formula & symmetry & functional & remark & computed band gap [eV] & observed \\
\hline
DyVO4 & I41/amd & HSE06 hybrid DFT & 4f levels left out & 4.49 & band gap 3.72 eV (powder, diffuse reflectance) \\